First-principles data

Q: What does MACE-MPA-0+D3(BJ) (machine-learned potential) give for HgK₂Te₄Ti (space group I4̄2m, #121) (-4.5% biaxial strain in the (001) plane, other dimensions held)?
A: The ΔE vs. the undeformed cell is 22.57 meV atom⁻¹ and the average in-plane stress (tensile positive) is -2.862 GPa.

Task: estimate the HSE06@PBE result for Ca6ZrO8 (space group Fm-3m).
Answer: calculated direct band gap 6.040 eV

Q: What does PET-OMAD-S (machine-learned potential) give for cubic perovskite strontium titanate (+1.5% biaxial strain in the (111) plane)?
A: The atomic volume is 12.0 Å3/atom.
In the lab, unstrained SrTiO3 (Pm-3m) shows a volume of 11.91 Å³/atom (diffraction).

Q: What does SCAN give for Ag₂AuIn (space group Fm3̄m, #225)?
A: The electronic density of states near the Fermi level (within about 0.2 eV) is 0.269 states/eV per atom and the mean magnitude of the group velocity on the Fermi surface is 13.34 10⁵ m/s.

Q: What does MS2 give for ordered Mg₀.₅Cd₀.₅GaAlO₄ (space group Imm2, #44) (-2% uniaxial strain along [100])?
A: The hole conductivity effective mass (directional harmonic mean) is 1.392 m_e.

Q: What does vdW-DF-C09 give for BrF₃ (bromine trifluoride) (space group Cmc2₁, #36) (+1% biaxial strain in the (001) plane) (remark: doubtful: it relaxed to a cell whose proportions differ from the given one's by over 8%)?
A: The hole conductivity effective mass (directional harmonic mean) is 1.643 m_e, the ΔE vs. the undeformed cell is 0.215 meV atom⁻¹ and the average in-plane stress (tensile positive) is 0.206 GPa.

Task: estimate the MACE-MPA-0 (machine-learned potential) result for GaLaO₆Y₂ (space group P3m1, #156).
Answer: lowest zone-center optical phonon frequency (negative if imaginary) -84.89 cm⁻¹

Task: estimate the PBEsol result for Mo2Ru3 (space group P-3m1) (at 2.5 GPa).
Answer: atomic volume 14.1 Å3/atom

Task: estimate the PBE0@PBE result for a sheet of Ge2BiSb3Te8 (+2.25% biaxial strain in its plane) (remark: doubtful).
Answer: E_vac − E_VBM 5.20 eV

Q: What does PBE give for Ag₅O₆Pb₂ (space group P3̄1m, #162) (-3.6% uniaxial strain along [0001], other dimensions held)?
A: The electronic density of states near the Fermi level (within about 0.4 eV) is 0.113 states/eV per atom, the ΔE vs. the undeformed cell is 12.19 meV atom⁻¹ and the uniaxial tensile stress (negative in compression) is -6.620 GPa.

Q: What does PBE+D3(BJ) give for γ-indium monoselenide (space group R3m, #160) (+1.6% uniaxial strain along [11-20], other dimensions held)?
A: The ΔE vs. the undeformed cell is 1.454 meV atom⁻¹ and the uniaxial tensile stress (negative in compression) is 0.979 GPa.

Task: estimate the PBE result for ordered ZnS₀.₂Se₀.₆Te₀.₂ (space group Imm2, #44).
Answer: θD from elastic constants 266.9 K

Q: What does HSEsol give for GeSb₂Se₄ (space group R3m, #160) (remark: doubtful)?
A: The calculated direct band gap is 0.335 eV.

Task: estimate the PET-MAD-S 1.6 (machine-learned potential) result for Ag₂CuSn (space group P3m1, #156).
Answer: formation enthalpy 0.21 eV per atom

Task: estimate the PBE result for C₂HfN₃Zr₄ (space group Cm, #8) (-1.6% biaxial strain in the (001) plane).
Answer: longest C bond length in the first coordination shell 2.330 Å and lattice strain perpendicular to the (001) planes 0.867 %

Task: estimate the LDA result for InLi (space group Fd3̄m, #227).
Answer: electronic density of states near the Fermi level (within about 0.2 eV) 0.231 states/eV per atom and mean magnitude of the group velocity on the Fermi surface 5.787 10⁵ m/s

Q: What does MACE-MPA-0 (machine-learned potential) give for TiCo6Ge6 (space group P6/mmm) (-1.5% biaxial strain in the (0001) plane)?
A: The atomic volume is 12.9 Å3/atom.

Q: What does PBE give for ordered NaCl₀.₅Br₀.₅ (space group R3̄m, #166) (+1% biaxial strain in the (10-10) plane)?
A: The total (electronic + ionic) dielectric constant is 7.1.

Task: estimate the PET-OMAD-S+D3(BJ) (machine-learned potential) result for ordered InSe₀.₅S₀.₅ (space group P3m1, #156).
Answer: atomic volume 25.9 Å3/atom

Task: estimate the PBE+D3 result for ordered CdSn₀.₅Ge₀.₅O₃ (space group R3, #146).
Answer: CBM effective mass 0.14 m_e

Q: What does EAM (force field) give for hcp Al (space group P63/mmc) (+1% biaxial strain in the (0001) plane, other dimensions held) (remark: without LO-TO splitting)?
A: The highest-frequency Γ mode without LO–TO splitting is 290 cm⁻¹.

Task: estimate the TPSS result for ordered Cd₀.₅Hg₀.₅Se₀.₅Te₀.₅ (space group P3m1, #156) (-1% biaxial strain in the (0001) plane).
Answer: calculated bandgap 0.00 eV

Q: What does PET-OMAD-S (machine-learned potential) give for ordered In₀.₆₂₅Al₀.₃₇₅P₀.₈₇₅As₀.₁₂₅ (space group Cm, #8) (-3% biaxial strain in the (001) plane)?
A: The atomic volume is 23.1 Å3/atom.

Task: estimate the LDA result for C₇Si₅ (space group Amm2, #38) (at 1 GPa).
Answer: calculated bandgap 0.00 eV

Q: What does PBE give for LuS₂Ta (space group P6̄m2, #187)?
A: The calculated bandgap is 0.00 eV.

Q: What does HSE06 give for Li2BiNbO6 (space group R-3) (on the lattice of Li2TaNbO6)?
A: The calculated bandgap is 3.23 eV.

Task: estimate the r²SCAN result for Hf2TiGeO8 (space group P2) (remark: doubtful).
Answer: CBM effective mass 1.27 m_e

Task: estimate the PET-OMat-S+D3(BJ) (machine-learned potential) result for Al₄PS₃Sb (space group P6̄m2, #187) (at 2 GPa).
Answer: atomic volume 19.8 Å3/atom

Q: What does PBE give for In2BAs3 (space group P3m1) (on the lattice of Ga2BAs3)?
A: The electronic density of states near the Fermi level (within about 0.2 eV) is 0.077 states/eV per atom.

Q: What does PBEsol give for Ag₂Ru (space group Fm3̄m, #225) (remark: without LO-TO splitting)?
A: The highest-frequency Γ mode without LO–TO splitting is 192 cm⁻¹.

Task: estimate the PBEsol result for NiPdSi₂ (space group Pmn2₁, #31) (remark: doubtful: it includes the strain energy of another functional's geometry).
Answer: formation enthalpy -0.54 eV per atom

Task: estimate the MS2 result for WMo (space group R-3m).
Answer: electronic density of states near the Fermi level (within about 0.2 eV) 0.751 states/eV per atom and mean magnitude of the group velocity on the Fermi surface 6.802 10⁵ m/s